cotunnite-type SnCl2 (space group Pnma) / rev-vdW-DF2 (remark: doubtful) / average electron effective mass: 0.90 m0
cubic InP (space group F4̄3m, no. 216) / DFT-PBE / calculated smallest direct gap: 0.474 eV [expt.: band gap = 1.34 eV (cubic, 293 K)]
ScNi (space group Pm3̄m, no. 221), +3% biaxial strain in the (001) plane / DFT-PBEsol / lowest q = 0 optical phonon frequency ν_opt (minus sign if imaginary): 184.9 cm^-1
Mg₂Ca (space group P6₃/mmc, no. 194) / MACE-MPA-0 (machine-learned potential) / mean atomic volume: 28 Å^3/atom [expt.: volume = 28.62 Å³/atom (diffraction)]